{"compound": "RaPdCl6", "space_group": "R-3m", "method": "B3LYP+SOC", "computed bandgap energy [eV]": 2.20}
{"compound": "ZrPdAgSn", "space_group": "F-43m, cubic", "method": "HSE06", "computed bandgap energy [eV]": 0.00}
{"compound": "MgCdSn2P2As2", "space_group": "P1, triclinic", "method": "mBJ", "hole eff. mass (directional harmonic avg.) [m_e]": 0.260}
{"compound": "CsAuMgTe2", "space_group": "Cmme, orthorhombic", "system": "(010)-plane biaxial strain: -1.5%", "method": "HSE06", "cell volume per atom [Å^3/atom]": 36.3}
{"compound": "Ga5BN6", "space_group": "P3m1, trigonal", "method": "r²SCAN+SOC", "average electron effective mass [m_e]": 0.22}
{"compound": "wurtzite aluminium phosphide", "space_group": "P63mc, hexagonal", "system": "(0001)-plane biaxial strain: -0.8%", "method": "HSE06", "computed lowest direct bandgap [eV]": 3.399, "expt.": "unstrained AlP (F-43m): smallest direct gap = 3.6 eV (298 K)"}
{"compound": "dinickel boride", "space_group": "I4/mcm, tetragonal", "method": "HISS", "cell volume per atom [Å^3/atom]": 8.4, "expt.": "volume = 8.82 Å³/atom (diffraction)"}
{"compound": "BeZn2SeTeS", "space_group": "Cm, monoclinic", "method": "PBEsol", "polycrystalline longitudinal elastic wave velocity vl [km s⁻¹]": 4.720, "transverse sound velocity vt of the polycrystalline aggregate [km s⁻¹]": 2.583, "Debye temperature (elastic) [K]": 310.2}